## MoVC2 (R-3m, no. 166)
GGA-PBEsol results
remark: without LO-TO splitting
ω_max(Γ): 713 1/cm

## wurtzite AlN (P63mc)
DFT-LDA results
remark: without LO-TO splitting
ω_max(Γ): 732 1/cm
lab value: AlN (F-43m): highest zone-centre phonon = 646 cm⁻¹ (film, infrared spectroscopic ellipsometry)